Calculated properties

With DFT (PBEsol), we obtain for Ag2ZnSn (Cmmm) a Θ_D (elastic) of 147.8 K.
With DFT (r2SCAN), we obtain for TiCo2Pt (P4/mmm) (biaxially strained by -0.75% in the (001) plane) (remark: doubtful) a magnetic moment per atom of 0.46 Bohr magnetons per atom.
As measured, Cu3SbS4 (I-42m) has a highest zone-centre phonon of 340 cm⁻¹ (nanostructure, micro-Raman). Calculations on Cu3SbS4 (P-43m) (-2.4% uniaxial strain along [111]) with PET-OMat-S (machine-learned potential) (remark: without LO-TO splitting) yield a highest optical phonon frequency at Γ of 295 cm⁻¹.
Calculations on Sn3GeSi (R3m) with HISS (remark: doubtful: the gap is so narrow that the bands may be inverted) yield a directional harmonic mean hole mass ⟨1/m_h*⟩⁻¹ of 0.081 m0.
Calculations on Ti2MoSn (Ama2) with DFT (r2SCAN) (remark: doubtful) yield an electron-phonon resistivity at 300 K of 205.6 μΩ-cm.
With DFT (r2SCAN), we obtain for Sc3CuRh2Ga3 (P-62m) a 300 K lattice-scattering resistivity in the basal plane of 58.05 μΩ-cm, a phonon-limited resistivity along the c axis at 300 K of 19.29 μΩ-cm, an EPC constant λ of 0.497 and an electron mean free path at 300 K of 5.163 nm.
With DFT (PBEsol), we obtain for Ni2Al (I4/mcm) (at 8 GPa) (remark: without LO-TO splitting) a highest optical phonon frequency at Γ of 580 cm⁻¹.
With DFT (PBEsol), we obtain for Hf6Mo3TlIn2 (Cmmm) an average DOS within approximately ±0.4 eV of the Fermi level of 0.575 states/eV per atom, a shear modulus (VRH average) of 56.17 GPa, a Young's modulus E in the Hill approximation of 147.8 GPa, a highest zone-center phonon frequency of the computed cell of 208.8 cm⁻¹, a ΔH_mix relative to Hf2MoIn (P4/mmm) and Hf2MoTl (P4/mmm) of 1.027 meV atom⁻¹ and a Hill-averaged Poisson ratio of 0.316.
Calculations on CdHg3Se3Te (R3m) with PET-MAD-S 1.6 (machine-learned potential) yield an elastic stiffness coefficient c44 of 10.95 GPa, a Hill-averaged Poisson ratio of 0.376, a polycrystalline longitudinal sound velocity of 2.876 km s⁻¹, a speed of sound (shear waves, polycrystal) of 1.281 km s⁻¹ and a Θ_D (elastic) of 137.0 K.
With DFT (r2SCAN), we obtain for ordered Ga1.5Al1.5BAs4 (R3m) (in the unit cell of Ga3Al3B2P8) an average nearest-neighbor distance of 2.233 angstrom and a mean radius of the first coordination shell around the arsenic site of 2.285 angstrom.
With vdW-DF, we obtain for ScGa2N3 (Imm2) (remark: doubtful: it includes the strain energy of another functional's geometry) an enthalpy of formation of -0.95 eV/atom.
With optB88-vdW, we obtain for MgHgO2 (R-3m) a bulk elastic modulus of 91 GPa.
With DFT (PBEsol), we obtain for Al2SnO5 (Cmcm) an atomic volume of 11.0 A^3/atom.
With hybrid DFT (HSE06), we obtain for ordered Cd0.6Zn0.4Se0.8Te0.2 (Cm) (P = 6 GPa) a calculated energy band gap of 1.79 eV.
Calculations on LiBeN (P6_3/mmc) with DFT (PBEsol) yield an enthalpy of formation of -0.92 eV/atom.
With OFR2, we obtain for PtRhB2 (I-4m2) an average DOS within approximately ±0.2 eV of the Fermi level of 0.468 states/eV per atom and an average Fermi velocity of 4.882 10⁵ m/s.
Calculations on Al2HfN2 (R-3m) with r2SCAN+D3(BJ) yield a calculated density of 7.705 g/cc, an average nearest-neighbor distance of 2.042 angstrom, a lattice constant a of 2.966 angstrom, a unit cell dimension c of 22.10 angstrom and a mean bond length between the Al site and its 3 nearest neighbours of 1.972 angstrom.
Experiment gives unstrained CdSnO3 (ilmenite, R-3) a = 5.454, c = 14.968 Å. Experiment gives unstrained CdSnO3 (perovskite type, Pnma) a density of 7.615 g/cm³ (X-ray cell volume). With DFT (r2SCAN), we obtain for ilmenite-type CdSnO3 (uniaxially strained by +1.5% along [11-20]) a lattice constant a of 5.471 angstrom, a unit cell dimension c of 14.96 angstrom, a calculated density of 7.099 g/cc, an average nearest-neighbor distance of 2.089 angstrom, a distance from tin to the closest atom in its first coordination shell of 2.051 angstrom and a maximum distance from Sn to its first-shell neighbors of 2.124 angstrom.
Calculations on Ta2Ti4C3N3 (P3m1) with r2SCAN+SOC yield an average DOS within approximately ±0.4 eV of the Fermi level of 0.318 states/eV per atom.
Calculations on SrCuLaSe3 (P2_1/m) with PET-OMAD-S+D3(BJ) (machine-learned potential) (remark: without LO-TO splitting) yield a highest optical phonon frequency at Γ of 196 cm⁻¹.
With DFT (PBEsol), we obtain for BeCd4S5 (I-4) an enthalpy of formation of -0.72 eV/atom.
With rev-vdW-DF2, we obtain for MoCu2 (I4/mmm) (on the lattice of NbCu2) a calculated energy band gap of 0.00 eV.
Calculations on MgZnSeTe (I212121) (at 8 GPa) with hybrid DFT (HSE06) yield a calculated energy band gap of 2.58 eV.
Calculations on VMoSi2Ge2 (Cm) with DFT (PBEsol) yield a bulk elastic modulus of 181 GPa.
Calculations on BaTiN2 (P4/nmm) with MS1 (remark: doubtful) yield an electron effective mass m* of 0.32 m0.
With DFT (r2SCAN), we obtain for Mg2Zn4S2Te3Se (C2) an average distance d_avg from Se to the 4 nearest atoms of 2.527 angstrom and an average distance d_avg from Te to the 4 nearest atoms of 2.640 angstrom.
With PET-OMAD-S (machine-learned potential), we obtain for ordered Mg0.4Zn0.6S0.8Se0.2 (R3m) (remark: without LO-TO splitting) a highest optical phonon frequency at Γ of 385 cm⁻¹.
With PET-OMAD-S (machine-learned potential), we obtain for BaInSnH (P3m1) a lowest zone-centre optic mode frequency (negative when imaginary) of 85.25 cm⁻¹.
Calculations on Hf2Nb2Zn (I4/mmm) with OFR2 yield an average DOS within approximately ±0.2 eV of the Fermi level of 0.991 states/eV per atom.
Experimentally, BaZnSn (P63/mmc) has a = 4.699, c = 9.843 Å (diffraction). Calculations on BaZnSn (P63/mmc) with DFT (r2SCAN) yield a lattice constant a of 4.692 angstrom, a unit cell dimension c of 9.981 angstrom, a calculated density of 5.611 g/cc and an average nearest-neighbor distance of 3.033 angstrom.
Calculations on MgZn2O3 (I-4m2) ((110) biaxial strain, ε_∥ = -2.25%, ε_⊥ = 0) with PET-MAD-S 1.6 (machine-learned potential) yield a strain energy of 11.17 meV atom⁻¹ and a mean biaxial stress (tension positive) of -7.054 GPa.
Calculations on In5Sb3Te3 (Pmm2) with PET-MAD-S 1.6 (machine-learned potential) yield a lowest zone-centre optic mode frequency (negative when imaginary) of 26.52 cm⁻¹.